ZrZnCu [P-6m2, #187] was studied in r2SCAN+rVV10 (remark: doubtful), where its intraband plasma frequency ωp (E ∥ ab) equals 3.262 eV.
BaZnGa2Al [I-4m2] (+1% uniaxial strain along [001]) was studied in GGA-PBEsol, where its density of states within about 0.2 eV of the Fermi energy equals 0.321 states/eV per atom, its elastic strain energy equals 0.452 meV per atom and its uniaxial stress (tension positive) equals 0.669 GPa.
Within PET-OMAD-S (machine-learned potential), ZrSnC2 [P3m1] is found to have a ΔEf of 0.31 eV per atom.
B8 BaO (+2% biaxial (10-10) strain at constant perpendicular cell length) was studied in PET-OMAD-S+D3(BJ) (machine-learned potential) (remark: without LO-TO splitting), where its ω_max(Γ) equals 411 cm^-1. When unstrained BaO (Fm-3m) is measured, the highest zone-centre phonon is 146 cm⁻¹ (infrared TO mode).
Cd5HgSe2Te4 [C2, #5] was studied in Stillinger-Weber (force field), where its arithmetic mean of the Voigt and Reuss shear moduli equals 21.31 GPa, its modulus of elasticity (Hill average) equals 55.34 GPa, its maximum zone-centre vibrational frequency of the computational cell equals 232.0 cm^-1, its mixing energy relative to Hg3SeTe2 and Cd3SeTe2 in the I-4m2 structure equals 3.942 meV per atom, its νH equals 0.298 and its longitudinal sound velocity vl (polycrystalline) equals 3.451 km/s.
CaMg3O4 [Cmmm, #65] was studied in BEEF-vdW, where its atomic volume equals 10.9 Å3/atom.
Ca2CdI5Br [Cm, #8] was studied in r2SCAN+D3(BJ) (remark: doubtful), where its reciprocal of the direction-averaged inverse hole effective mass equals 0.845 m_e.
ZrSnS2Se2 [Pm, #6] (pressurized to 6 GPa) was studied in HSE06+D3(BJ), where its atomic volume equals 20.8 Å3/atom.
ZrS2 [R-3m, #166] was studied in rVV10, where its atomic volume equals 23.3 Å3/atom.
Within GGA-PBEsol, ε-Cu3Sn [Pmmn, #59] (+0.8% biaxial strain parallel to (001)) is found to have a wavenumber of the lowest-lying optical phonon at the Brillouin zone centre (negative if imaginary) of 94.04 cm^-1.
AlGa2AsO7 [Cm, #8] was studied in GGA-PBEsol, where its atomic volume equals 11.3 Å3/atom.
Within SCAN+rVV10, Na2ScCl5 [P4/mmm] is found to have a ΔEf of -2.12 eV per atom.
ordered Hf0.75Ti0.25Se1.25Te0.75 [P3m1, #156] (pressurized to 8 GPa) was studied in BEEF-vdW, where its atomic volume equals 23.0 Å3/atom.
Ta2NbV3Mn6 [Cmmm, #65] (+2% biaxial strain parallel to (010)) was studied in HSE, where its density of states within about 0.4 eV of the Fermi energy equals 0.207 states/eV per atom, its elastic strain energy equals 14.30 meV per atom and its average of the two in-plane principal stresses (tension taken as positive) equals 8.756 GPa.
Within r2SCAN+rVV10, ordered Hf0.25Zr0.25Ti0.5S2 [P3m1, #156] is found to have an a-axis length of 3.542 angstrom, a c lattice constant of 23.17 angstrom, a calculated density of 4.103 g/cm^3 and an average nearest-neighbor distance of 2.491 angstrom.
Within r²SCAN, ordered Si0.5Ge0.5 [Pmma, #51] (pressurized to 1 GPa) is found to have an a-axis length of 3.907 angstrom, a unit-cell edge length b of 3.912 angstrom, a c lattice constant of 5.519 angstrom, a calculated density of 3.965 g/cm^3, an average nearest-neighbor distance of 2.376 angstrom and a minimum first-shell distance around Ge of 2.392 angstrom.
PtCd3 [P4/mmm] was studied in GGA-PBEsol (remark: without LO-TO splitting), where its ω_max(Γ) equals 154 cm^-1.
Within PBEsol+D3, CN [Pnnm, #58] (-4.5% biaxial strain parallel to (010)) (remark: without LO-TO splitting) is found to have an ω_max(Γ) of 1484 cm^-1. In experiments on unstrained CN (Pbca), the highest zone-centre phonon is 2340 cm⁻¹ (20 K, Raman spectroscopy).
ordered LiIn0.5Al0.5Se2 [I-4, #82] was studied in HISS, where its C33 equals 56.55 GPa, its C44 equals 27.66 GPa, its maximum zone-centre vibrational frequency of the computational cell equals 370.5 cm^-1, its νH equals 0.297, its longitudinal sound velocity vl (polycrystalline) equals 3.983 km/s and its aggregate shear-wave velocity VS equals 2.141 km/s.
Within r²SCAN, La3CuN3 [P4/mmm, #123] is found to have an a-axis length of 3.773 angstrom, a c lattice constant of 8.724 angstrom, a calculated density of 6.985 g/cm^3 and an average nearest-neighbor distance of 2.239 angstrom.
Within GGA-PBEsol, Ca5As8 [C2/m, #12] is found to have a reciprocal of the direction-averaged inverse hole effective mass of 0.241 m_e, an arithmetic mean of the Voigt and Reuss shear moduli of 31.21 GPa, a modulus of elasticity (Hill average) of 77.05 GPa, a maximum zone-centre vibrational frequency of the computational cell of 263.3 cm^-1, a νH of 0.234 and a longitudinal sound velocity vl (polycrystalline) of 4.663 km/s.
Ti2FeB6 [R-3m] was studied in DFT-LDA, where its net spin moment equals 0.00 μB per atom.
Within r2SCAN+D3(BJ)-ATM, RuPdGaAl [F-43m, #216] is found to have a ΔEf of -0.66 eV per atom.
Be2Cd2HgTe5 [R3m, #160] was studied in GGA-PBEsol, where its electron effective mass m* equals 0.07 m_e.